{"formula": "Ba2CaSn2Sb4", "sg": "C2/m, no. 12", "xc": "r²SCAN+rVV10", "cell volume per atom [Å^3/atom]": 34}
{"formula": "ZnInSnS4", "sg": "Imma, no. 74", "xc": "DFT-r2SCAN", "cell volume per atom [Å^3/atom]": 22}
{"formula": "NaBaAgGeS4", "sg": "I-4, no. 82", "xc": "DFT-r2SCAN", "cell volume per atom [Å^3/atom]": 24}
{"formula": "Ti3Nb3Au", "sg": "P-1", "xc": "DFT-r2SCAN", "cell volume per atom [Å^3/atom]": 17}
{"formula": "La3Co7Cu2", "sg": "R-3m, no. 166", "xc": "DFT-r2SCAN", "cell volume per atom [Å^3/atom]": 16}
{"formula": "CsYCuBr5", "sg": "C2/c, no. 15", "xc": "r²SCAN+rVV10", "cell volume per atom [Å^3/atom]": 34}
{"formula": "MgFeRhPt", "sg": "F-43m, no. 216", "xc": "DFT-r2SCAN", "cell volume per atom [Å^3/atom]": 14}
{"formula": "Ba2Zn3Ga4Al", "sg": "P-4m2, no. 115", "xc": "DFT-r2SCAN", "cell volume per atom [Å^3/atom]": 22}
{"formula": "TbPd2Si2", "sg": "I4/mmm", "xc": "DFT-r2SCAN", "cell volume per atom [Å^3/atom]": 17, "experiment": "volume = 16.34 Å³/atom (diffraction)"}
{"formula": "TiMoP2", "sg": "Imm2, no. 44", "xc": "DFT-r2SCAN", "cell volume per atom [Å^3/atom]": 15}
{"formula": "potassium dinitramide (KN3O4)", "sg": "P2_1/c, no. 14", "xc": "DFT-r2SCAN", "cell volume per atom [Å^3/atom]": 13}
{"formula": "BaCuBiSb", "sg": "P4/nmm, no. 129", "xc": "r²SCAN+rVV10", "cell volume per atom [Å^3/atom]": 30}